When MnCo3Ga4 [I4/mmm] is calculated with r2SCAN, the G-modulus is 63 GPa and the E is 163 GPa.

We ran r2SCAN on layered LiTiO2 and found that its G-modulus is 80 GPa and its E is 200 GPa.

We ran r2SCAN on bismuth uranate [P-3m1] and found that its G-modulus is 54 GPa and its E is 145 GPa.

When KLi3Ti2F12 [R-3c] is calculated with r2SCAN, the G-modulus is 9 GPa and the E is 23 GPa.

We ran r2SCAN on Ca2CoO4 [Fddd] and found that its G-modulus is 35 GPa and its E is 95 GPa.

We ran r2SCAN on Y10TiB16O3 [P-3m1] and found that its G-modulus is 150 GPa and its E is 349 GPa.

We ran r2SCAN on Fe3Co4 [C2/m] and found that its G-modulus is 115 GPa and its E is 290 GPa.

We ran r2SCAN on Mg2Sc3ZrON5 [Pm] and found that its G-modulus is 140 GPa and its E is 338 GPa.

When Ra2BaWO6 [Fm-3m] is calculated with r2SCAN, the G-modulus is 21 GPa and the E is 58 GPa.

When Ag2CdSiTe2Se2 [C2] is calculated with r²SCAN+rVV10, the G-modulus is 14 GPa and the E is 37 GPa.

When barium titanium sulfide [Pna2_1] is calculated with r²SCAN+rVV10, the G-modulus is 30 GPa and the E is 76 GPa.

We ran r2SCAN on ordered In0.375Ga0.125Al0.5As [P-42m] and found that its G-modulus is 38 GPa and its E is 96 GPa.

When Cs5InTe3 [P1] is calculated with r2SCAN, the G-modulus is 5 GPa and the E is 12 GPa.

When Nb2Fe [P4_2/mnm] is calculated with r2SCAN, the G-modulus is 68 GPa and the E is 179 GPa.

We ran r²SCAN+rVV10 on Pb6CuTi5O17 [P4mm] and found that its G-modulus is 50 GPa and its E is 126 GPa.

We ran r²SCAN+U on marokite-type manganese(II,III) oxide and found that its G-modulus is 66 GPa and its E is 174 GPa.

We ran r2SCAN on CrCu11 [P2/c] and found that its G-modulus is 54 GPa and its E is 144 GPa.

When Ti5Mn4 [P-3m1] is calculated with r2SCAN, the G-modulus is 52 GPa and the E is 128 GPa.

When Nb6GaC4 [Cmcm] is calculated with r2SCAN, the G-modulus is 137 GPa and the E is 345 GPa.

We ran r2SCAN on cubic perovskite strontium ferrate(IV) [Pm-3m] and found that its G-modulus is 105 GPa and its E is 257 GPa.

When Ba3IrO6 [P21/c] is calculated with r2SCAN, the G-modulus is 24 GPa and the E is 68 GPa.

When K4Mg2OsNbO6F6 [I4/mmm] is calculated with r²SCAN+rVV10, the G-modulus is 79 GPa and the E is 195 GPa.

We ran r2SCAN on chromium(III) sulfide [R-3c] and found that its G-modulus is 64 GPa and its E is 159 GPa.

We ran PBEsol on CrSi2 [I4/mmm] and found that its G-modulus is 181.7 GPa and its E is 423 GPa. Experimentally, CrSi2 (P6222) has a shear modulus of 147 GPa and a Young's modulus of 354.6 GPa (single crystal).